First-principles data

Q: What does PBEsol give for the (11-20) hexagonal CoNiCu₂ surface [P-6m2] (7.4 Å slab)?
A: The magnetization M is 0.50 μB/atom.

Q: What does HSE06+D3(BJ) give for monoclinic VPt₂S₄Te₂ [C2/m]?
A: The magnetization M is 0.19 μB/atom.

Q: What does r2SCAN give for the (001) orthorhombic CrB₄ surface [Pnnm] (4.2 Å slab)?
A: The magnetization M is 0.30 μB/atom.

Q: What does LDA give for the (101) tetragonal SrFe₂P₂ surface [I4/mmm] (3.6 Å slab)?
A: The magnetization M is 0.75 μB/atom.

Task: estimate the r2SCAN result for monoclinic FeCoNi₁₀ [C2/m] (remark: doubtful: two programs disagree under PBEsol).
Answer: magnetization M 1.00 μB/atom

Q: What does r2SCAN give for a film, in (110) orientation, of Ti₂CO (thickness of about 8 Å, with substitution of the outermost Ti by V)?
A: The magnetization M is 0.36 μB/atom.

Task: estimate the BLYP result for L10 CoPt [P4/mmm].
Answer: magnetization M 1.10 μB/atom
When CoPt (P4/mmm) is measured, the net moment is 1.2 μB/atom.

Q: What does PBEsol give for the (110) tetragonal Hf₅Co₄Zn surface [P4/mmm] (4.4 Å slab)?
A: The magnetization M is 0.00 μB/atom.

Q: What does r2SCAN give for the (10-10) surface of CrPdP [P-62m] (16.4 Å film)?
A: The magnetization M is 1.09 μB/atom.

Task: estimate the PBEsol result for tetragonal TaCo₅Cu₂ [I4/mmm] (remark: doubtful: it relaxed to a cell whose proportions differ from the given one's by over 8%).
Answer: magnetization M 0.58 μB/atom

Task: estimate the HSE06+D3(BJ) result for Nb2V2S5Te3 [Pm].
Answer: magnetization M 0.33 μB/atom

Task: estimate the r2SCAN result for TiAlBr6 [R-3].
Answer: magnetization M 0.12 μB/atom